Calculated properties

Experimentally, Ca3NGe (Pm-3m) has a volume of 21.53 Å³/atom (diffraction). r²SCAN+rVV10 gives Ca3NGe (Pm-3m) a cell volume per atom of 22 Å^3/atom.

RPBE predicts that La3ScN (Pm-3m) has a cell volume per atom of 29 Å^3/atom.

MACE-MPA-0 (machine-learned potential) gives AlBP2 (R3m) (-1% biaxial strain in the (11-20) plane) a cell volume per atom of 16 Å^3/atom.

AM05 gives Ti2AlN (P63/mmc) a cell volume per atom of 13 Å^3/atom.

As measured, unstrained SnO2 (P42/mnm) has a volume of 11.92 Å³/atom (diffraction). AM05 gives tetragonal rutile SnO2 (uniaxial strain ε = +0.5% along [001]) a cell volume per atom of 13 Å^3/atom.

r²SCAN predicts that TaHfCN (P3m1, no. 156) has a cell volume per atom of 11 Å^3/atom.

When unstrained LiCl (Fm-3m) is measured, the volume is 17.00 Å³/atom (diffraction). GGA-PBEsol gives rock-salt LiCl (Fm-3m) (+3.6% biaxial strain in the (001) plane) a cell volume per atom of 17 Å^3/atom.

In the lab, Ir (Fm-3m) shows a volume of 14.15 Å³/atom (diffraction). GFN1-xTB (tight binding) gives face-centered cubic Ir a cell volume per atom of 15 Å^3/atom.